Computed values

Fe3 Ni4 Pt1 in #123 by EAM (force field) => volume 11.3 Å³/atom
Hf1 O4 V1 in #119, started as Imm2 by MACE-MPA-0 (machine-learned potential) => volume 12.8 Å³/atom
Bi1 Li1 O6 Sn2 in #146 by GGA-PBEsol => volume 12.6 Å³/atom
Hf2 N4 Ti1 Zr1 in #160, +1.5% uniaxial strain along [11-20] by SevenNet-0 (machine-learned potential) => volume 11.4 Å³/atom
Ge1 Sb2 Te4 in #119 by GGA-PBEsol => volume 30.7 Å³/atom
lithium niobite (LiNbO2) by PET-MAD-S 1.6 (machine-learned potential) => volume 9.6 Å³/atom; vs experiment: volume = 9.66 Å³/atom (diffraction)
Ni2Ga2N in P4/mmm by GGA-PBEsol => volume 12.2 Å³/atom
Hf1 O8 Ti3 in #71 by GFN1-xTB (tight binding) => volume 9.7 Å³/atom
wurtzite ZnS in P63mc by GGA-PBEsol => volume 19.4 Å³/atom; vs experiment: volume = 19.81 Å³/atom (diffraction)
Ga1 In3 N4 in #6, +2% biaxial strain in the (001) plane by GFN1-xTB (tight binding) => volume 16.5 Å³/atom
Pb1 Si3 Zr2 in #12 by GGA-PBE => volume 19.0 Å³/atom
cubic ZrO2 in Fm-3m by r²SCAN => volume 11.0 Å³/atom; vs experiment: volume = 10.99 Å³/atom (diffraction)